At the HSE level, perovskite BaZrS3 [Pnma, No. 62] shows a calculated minimum direct band gap of 1.82 eV. Experiment gives it a band gap of 1.7 eV (distorted perovskite, powder, photoluminescence and diffuse reflectance). At the r²SCAN level, orthorhombic WMoCr2Rh6 [Amm2, No. 38] shows an energy gain of the FM state over the most stable alternative spin configuration of -252 meV per magnetic atom. According to GGA-PBE, monoclinic NaNi2GeO6 [C2/m, No. 12] (compare: mixture) has a PBE-optimized volume of 12.31 Å3/atom, a GGA-PBE formation energy E_form of -1.205 eV/atom and a PBE maximum on-site magnetic moment of 0.37 μ_B. At the r2SCAN+rVV10 level, orthorhombic CsAg2PS4 [I222, No. 23] shows a density ρ of 4.19 g/cm³, an energy relative to competing phases of 13 meV atom⁻¹ and an atomization energy per atom of 3.45 eV/atom. At the r2SCAN+U level, triclinic FePdF6 [P-1, No. 2] shows a current spin polarization along the optimal direction of 0.0 %, a largest altermagnetic band splitting of 0.00 eV and a mean altermagnetic spin-splitting energy ⟨ΔE⟩ of 0.000 eV. At the r2SCAN+rVV10 level, rhombohedral AgSbSe2 [R-3m, No. 166] shows a formation energy per atom of -0.22 eV/atom. When AgSbSe2 (Fm-3m) is measured, the formation enthalpy is -91 kJ/mol (298 K, EMF). According to r²SCAN, tetragonal UCoIrAlSi [P4/nmm, No. 129] has a density ρ of 11.08 g/cm³, an atomization energy per atom of 5.83 eV/atom and an electronic density of states at the Fermi level N(EF) of 0.727 per eV per atom. At the HSE06+D3 level, KPbNbTcO6 [F-43m] shows a volume per atom of 12.3 Å3/atom. At the r2SCAN+rVV10 level, tetragonal Li2MnSnSe4 [I-4, No. 82] shows a magnetization M of 0.00 μ_B/atom. According to GGA-PBE, trigonal Cs3Pr2AuTe4 [P-3m1, No. 164] has a formation energy per atom of -1.19 eV/atom. At the GGA-PBE level, rhombohedral Eu3Cu2P2N [R-3m, No. 166] shows a density ρ of 7.26 g/cm³, an energy relative to competing phases of 20 meV atom⁻¹, an atomization energy per atom of 4.05 eV/atom and an electronic density of states at the Fermi level N(EF) of 1.16 per eV per atom. According to HSE, β-Li2TiO3 has a volume per atom of 8.8 Å3/atom. In the lab, Li2TiO3 (C2/c) shows a volume of 8.86 Å³/atom (diffraction). At the r2SCAN+U level, tetragonal Ba2EuNiTa2O9 [I4/mmm, No. 139] shows a density ρ of 8.27 g/cm³, an energy relative to competing phases of 44 meV atom⁻¹ and an electronic density of states at the Fermi level N(EF) of 0.33 per eV per atom. At the r2SCAN+rVV10 level, Ta4HgSe2 [I4/mmm] shows a density ρ of 12.74 g/cm³, an energy relative to competing phases of 7 meV atom⁻¹, an atomization energy per atom of 6.09 eV/atom and an electronic density of states at the Fermi level N(EF) of 0.57 per eV per atom. At the r²SCAN level, hexagonal YPdAl [P-62m, No. 189] shows a volume per atom of 19.9 Å3/atom. According to r2SCANh, LiMg2AlS4 [Pmn21] has a volume per atom of 21.3 Å3/atom.